Ga<sub>7</sub>N<sub>3</sub>P<sub>4</sub> (R3m, #160) by PBEsol => computed band gap E<sub>g</sub> 0.00 eV
HfP<sub>2</sub>Zr<sub>3</sub> (I4mm, #107) by TM => computed band gap E<sub>g</sub> 0.00 eV
MgAl8 (I4/mmm) by N12 => computed band gap E<sub>g</sub> 0.00 eV
HfO<sub>6</sub>SiZn<sub>2</sub> (R3, #146) by HSE06 => computed band gap E<sub>g</sub> 5.38 eV
Bi<sub>2</sub>O<sub>8</sub>SbV (I-4, #82) by HSE06 => computed band gap E<sub>g</sub> 3.57 eV
Al<sub>3</sub>CuP<sub>2</sub>Se<sub>2</sub> (P-4m2, #115), +1% (001) biaxial strain by M06-SX => computed band gap E<sub>g</sub> 2.11 eV
CdSe<sub>4</sub>Zn<sub>3</sub> (P-4m2, #115) by HSE06 => computed band gap E<sub>g</sub> 2.01 eV; vs experiment: CdSe4Zn3 (alloy, F-43m): band gap = 2.46 eV (film, 15 K, photoluminescence)
KScTe<sub>2</sub> (R-3m, #166) by DD-r2SCANH => computed band gap E<sub>g</sub> 1.92 eV